Calculated properties

tetragonal Ca2SnTiO6 (P4/mmm, no. 123) / rigid-ion Morse (force field) (remark: without LO-TO splitting) / maximum zone-center phonon frequency (no LO-TO splitting): 836 cm⁻¹
tetragonal BaSnO2 (P4/nmm, no. 129) / vdW-DF-C09 (remark: without LO-TO splitting) / maximum zone-center phonon frequency (no LO-TO splitting): 399 cm⁻¹
rhombohedral BiSbTe3 (R3m, no. 160), -2.25% biaxial strain in (0001), no Poisson relaxation / PBE+D3(BJ) (remark: without LO-TO splitting) / maximum zone-center phonon frequency (no LO-TO splitting): 166 cm⁻¹; vs observed: unstrained BiSbTe3 (alloy, R-3m): highest zone-centre phonon = 155.5 cm⁻¹ (Raman)
trigonal HfSSe (P3m1, no. 156), under biaxial strain of +3% in the (0001) plane / LDA (remark: without LO-TO splitting) / maximum zone-center phonon frequency (no LO-TO splitting): 285 cm⁻¹
rhombohedral BaFe2ZrO6 (R3, no. 146) / PET-OMat-S (machine-learned potential) (remark: without LO-TO splitting) / maximum zone-center phonon frequency (no LO-TO splitting): 641 cm⁻¹
wurtzite cadmium monosulfide (P63mc, no. 186) / PBE+D3(BJ) (remark: without LO-TO splitting) / maximum zone-center phonon frequency (no LO-TO splitting): 296 cm⁻¹; vs observed: CdS (F-43m): highest zone-centre phonon = 246 cm⁻¹ (film, 4.1 nm, 100 K, in situ resonant Raman)
monoclinic W2Mo2S7Se (Pm, no. 6) / GFN1-xTB (tight binding) (remark: doubtful: it relaxed to a cell whose proportions differ from the given one's by over 8%; without LO-TO splitting) / maximum zone-center phonon frequency (no LO-TO splitting): 430 cm⁻¹
hcp metallic silver (P63/mmc, no. 194), under biaxial strain of +1.2% in the (10-10) plane / PBEsol (remark: without LO-TO splitting) / maximum zone-center phonon frequency (no LO-TO splitting): 168 cm⁻¹
tetragonal Ta2NbRu3 (P4/mmm, no. 123) / PBEsol (remark: without LO-TO splitting) / maximum zone-center phonon frequency (no LO-TO splitting): 205 cm⁻¹
B2AsSb (P3m1) / WC (remark: without LO-TO splitting) / maximum zone-center phonon frequency (no LO-TO splitting): 662 cm⁻¹
grattarolaite (Fe3PO7) (R3m, no. 160), under biaxial strain of -0.75% in the (0001) plane / PET-OMat-S (machine-learned potential) (remark: not the ground state; without LO-TO splitting) / maximum zone-center phonon frequency (no LO-TO splitting): 1032 cm⁻¹
orthorhombic Mn2FeNi3 (Pmmm, no. 47) / MEAM (force field) (remark: doubtful: it relaxed to a cell whose proportions differ from the given one's by over 8%; without LO-TO splitting) / maximum zone-center phonon frequency (no LO-TO splitting): 272 cm⁻¹